Simulation summary

## 1T-VTe2 in P-3m1, +4.5% shear strain between [1-100] and [11-20]
LDA results
net magnetic moment: 0.24 μB per atom

## VZr2S3Se3 in No. 156
PBEsol results
net magnetic moment: 0.12 μB per atom

## Zr6Cr3Ir2Au in No. 65
HSE06 results
net magnetic moment: 0.36 μB per atom

## Ca2CrO4 in No. 139
PBEsol+SOC results
net magnetic moment: 0.27 μB per atom

## MnGaO3 in No. 194, lattice fixed to that of NiGaO3
PBEsol results
net magnetic moment: 0.80 μB per atom

## Co3GeAl2 in No. 123
HSE06 results
net magnetic moment: 0.37 μB per atom

## CuAu-type NiPt
TPSS results
net magnetic moment: 0.52 μB per atom
experiment: Ni0.5Pt0.5 (alloy, Fm-3m): saturation moment per atom = 0.22 μB (average moment per atom)

## TiAu2 in No. 139
SCAN+rVV10 results
net magnetic moment: 0.12 μB per atom

## CrNi5 in F-43m
r²SCAN results
remark: not the ground state
net magnetic moment: 1.16 μB per atom

## HfVI6 in No. 12
r2SCAN+D3(BJ) results
net magnetic moment: 0.00 μB per atom

## FeIr2Rh in I-4m2
r²SCAN results
net magnetic moment: 0.91 μB per atom

## CuPd3Ni4 in No. 166
PBEsol results
net magnetic moment: 0.44 μB per atom

## Heusler MnPd2In, biaxial ε_∥ = -0.75%, (001) plane
WC results
net magnetic moment: 1.05 μB per atom

## NbCoAg in P63/mmc
rVV10 results
net magnetic moment: 0.34 μB per atom

## GdOs2Si2 in I4/mmm
HSE06 results
net magnetic moment: 0.00 μB per atom

## Ti5CN4 in No. 187
HSE06 results
net magnetic moment: 0.25 μB per atom

## Sr2RuBO6 in No. 225
WC results
remark: not the ground state
net magnetic moment: 0.15 μB per atom

## chromium ditelluride in No. 205
TM results
net magnetic moment: 0.78 μB per atom
experiment: CrTe2 (P-3m1): saturation moment per atom = 0.5667 μB

## GdSnC in No. 129
PBEsol+SOC results
net magnetic moment: 2.24 μB per atom

## ThCr2Si2-type GdIr2Si2
PBEsol+U results
net magnetic moment: 0.00 μB per atom

## FeAu in No. 129
r²SCAN results
net magnetic moment: 1.49 μB per atom

## CoPt3 in No. 12, biaxial ε_∥ = +3.6%, (001) plane
mBEEF results
net magnetic moment: 0.76 μB per atom
experiment: unstrained Co0.25Pt0.75 (Pm-3m): saturation moment per atom = 0.61 μB

## TaFeNiAl in No. 119
optB86b-vdW results
net magnetic moment: 0.27 μB per atom

## Fe7Ga in No. 225
HSE06 results
net magnetic moment: 2.59 μB per atom

## Co3PdC in No. 221
HISS results
net magnetic moment: 1.34 μB per atom

## Co2Ni3Ag in No. 123, biaxial ε_∥ = +1.5%, (001) plane
MGGAC results
net magnetic moment: 0.97 μB per atom

## FeCo2Pt6Ni3 in No. 12
r²SCAN results
net magnetic moment: 1.06 μB per atom

## VHf2S3Se3 in No. 156, lattice fixed to that of VPt2S3Se3
PBEsol results
net magnetic moment: 0.12 μB per atom

## B2 RhMn, lattice fixed to that of RhGa
MS2 results
net magnetic moment: 2.04 μB per atom

## NbCuCo4 in No. 216
HSE06 results
net magnetic moment: 1.03 μB per atom

## MnAl2 in P6/mmm
TM results
remark: not the ground state
net magnetic moment: 0.58 μB per atom

## CoPb2I6 in No. 12
LDA results
net magnetic moment: 0.29 μB per atom